{"formula": "Ga3TeSeS", "case": "Al substituting for Ga (next to 1 Ga and 3 Se) in a sheet, 1 in 18", "xc": "HSE06 hybrid DFT", "theoretical largest energy gap near the Fermi level [eV]": 2.343, "theoretical electronic gap between occupied and empty levels [eV]": 2.343}
{"formula": "ordered PbSe₀.₅Te₀.₅", "sg": "R3m", "lab value": "PbSe0.5Te0.5 (alloy, Fm-3m): band gap = 0.3 eV (300 K, optical gap)", "xc": "revM11", "theoretical largest energy gap near the Fermi level [eV]": 5.229, "theoretical electronic gap between occupied and empty levels [eV]": 5.229}
{"formula": "SrIn₂I₄", "sg": "C2/m", "case": "Br substituting for I (BrI) (3-fold site), 1-in-20 replacement", "xc": "HSE06 hybrid DFT", "theoretical largest energy gap near the Fermi level [eV]": 2.809, "theoretical electronic gap between occupied and empty levels [eV]": 2.809}
{"formula": "PbSnSSe", "sg": "R-3m", "case": "Ge substituting for Sn (GeSn), 1-in-8 replacement", "xc": "HSE06 hybrid DFT", "remark": "doubtful: the cells may differ in a second way, such as a distortion that only some of them made, so their differences needn't come from the stated change", "theoretical largest energy gap near the Fermi level [eV]": 0.587, "theoretical electronic gap between occupied and empty levels [eV]": 0.587}
{"formula": "ordered In₀.₅Ga₀.₁₂₅Al₀.₃₇₅P", "sg": "Cm", "case": "neutral In vacancy (VIn) (site 3 of 3), supercell of 32 atoms", "xc": "DD-r2SCANH", "remark": "doubtful: the moment doesn't fit the electron count, so bands are partly filled on this k-mesh", "theoretical largest energy gap near the Fermi level [eV]": 0.661, "theoretical electronic gap between occupied and empty levels [eV]": 0.000, "net spin magnetization integrated over the cell [μB]": 0.500, "maximum site-projected spin moment [μB]": 0.051}
{"formula": "AgZn₂GaSe₄", "sg": "Pm", "case": "S substituting for Se (SSe) (next to 1 Ga and 3 Zn), 1-in-16 replacement", "xc": "HSE06 hybrid DFT", "theoretical largest energy gap near the Fermi level [eV]": 0.532, "theoretical electronic gap between occupied and empty levels [eV]": 0.532}
{"formula": "alpha-copper(II) orthovanadate", "case": "boron-for-copper substitution (5-fold site), 1 in 6", "lab value": "undoped Cu3V2O8 (P-1): band gap = 2.18 eV (powder, diffuse reflectance)", "xc": "HISS", "remark": "doubtful", "theoretical largest energy gap near the Fermi level [eV]": 2.187}
{"formula": "YAlGeO₅", "sg": "Pbam", "case": "N substituting for O (NO) (next to 2 Ge), 1-in-20 replacement", "xc": "HSE06 hybrid DFT", "theoretical largest energy gap near the Fermi level [eV]": 3.527, "theoretical electronic gap between occupied and empty levels [eV]": 2.024, "net spin magnetization integrated over the cell [μB]": 1, "maximum site-projected spin moment [μB]": 0.564}
{"formula": "ZrTiSi2O8", "sg": "Cm", "case": "Nb substituting for Ti, 1 in 4", "xc": "HSE06 hybrid DFT", "theoretical largest energy gap near the Fermi level [eV]": 4.150, "theoretical electronic gap between occupied and empty levels [eV]": 0.000, "net spin magnetization integrated over the cell [μB]": 1, "maximum site-projected spin moment [μB]": 0.326}
{"formula": "Sn₂GeSi₉", "sg": "P1", "xc": "AM05", "theoretical largest energy gap near the Fermi level [eV]": 0.203, "theoretical electronic gap between occupied and empty levels [eV]": 0.203}
{"formula": "Na2LaBiTe4", "sg": "P2/m", "case": "neutral La-on-Na antisite (site 2 of 2), 32-atom cell", "xc": "DFT (PBEsol)", "theoretical largest energy gap near the Fermi level [eV]": 1.398, "theoretical electronic gap between occupied and empty levels [eV]": 0.000}
{"formula": "K₂TlAsCl₆", "sg": "R3", "case": "neutral Tl self-interstitial (Tlᵢ), supercell of 30 atoms", "xc": "DD-r2SCANH", "theoretical largest energy gap near the Fermi level [eV]": 2.558, "theoretical electronic gap between occupied and empty levels [eV]": 0.000, "net spin magnetization integrated over the cell [μB]": 1, "maximum site-projected spin moment [μB]": 0.428}